DFT results

- InAl4NAs4 (R3m): GFN1-xTB (tight binding) average volume per atom 21 Å3/atom
- YAu4Ga (Cmmm): PET-OMat-S (machine-learned potential) average volume per atom 20 Å3/atom
- Hf3PdCoNiAl3 (P-6): BEEF-vdW average volume per atom 16 Å3/atom
- Ni12AlSi3 (P4/mmm), uniaxial strain ∥ [001]: +4.5%: r2SCAN average volume per atom 11 Å3/atom
- Ba2TlNbO6 (Fm-3m): HSE06 average volume per atom 15 Å3/atom
- Cu5Ge (C2/m), -1.2% biaxial strain in the (100) plane: MACE-MPA-0 (machine-learned potential) average volume per atom 12 Å3/atom
- IrNi3Ge2Si2 (Pm): MACE-MPA-0 (machine-learned potential) average volume per atom 14 Å3/atom
- K4Na2SbBi (P-6m2), -3.6% uniaxial strain along [1-100]: HSE06 average volume per atom 38 Å3/atom
- TaRhCo2 (P4/mmm), -3% biaxial strain in the (100) plane: PET-OMat-S (machine-learned potential) average volume per atom 13 Å3/atom
- V3Al (P4/mmm): r2SCAN average volume per atom 14 Å3/atom
- Ta3PdIr2 (P4/mmm): r2SCAN average volume per atom 16 Å3/atom
- ScNbZn4 (F-43m): PBEsol average volume per atom 15 Å3/atom
- Ca6CTeCl6 (P4/mmm): MS-B86bl average volume per atom 28 Å3/atom
- Sr2MgAg4Ga3 (P-4m2): PET-OMAD-S (machine-learned potential) average volume per atom 22 Å3/atom
- CoNi3Si8 (Cmmm), (010) plane strained biaxially by +0.75%: SevenNet-l3i5 (machine-learned potential) average volume per atom 13 Å3/atom
- Hf3CrAl2C2 (P3m1): r2SCAN (remark: doubtful: a missing or small moment may come from starting with too little spin, or none) average volume per atom 15 Å3/atom
- Ru2Co3Si10 (R-3m), 2.5 GPa: r2SCAN average volume per atom 13 Å3/atom
- Mg4Pd2GaAl (P-62m): PET-MAD-S 1.6 (machine-learned potential) average volume per atom 18 Å3/atom
- Pb2HgS3 (Immm): PBEsol average volume per atom 24 Å3/atom
- Sc2ZrNiCu2Al3 (Amm2): r2SCAN+rVV10 average volume per atom 16 Å3/atom
- β-NiZn (Pm-3m): OFR2 average volume per atom 11 Å3/atom; vs measured: volume = 12.30 Å³/atom (diffraction)
- Zn4HgSeTe4 (P1), +1.6% biaxial strain in the (001) plane: Stillinger-Weber (force field) average volume per atom 29 Å3/atom
- CuAu-ordered InGaP2 (P-4m2): MACE-MPA-0 (machine-learned potential) average volume per atom 24 Å3/atom
- Ca3CdS4 (Pmmm): r2SCAN average volume per atom 23 Å3/atom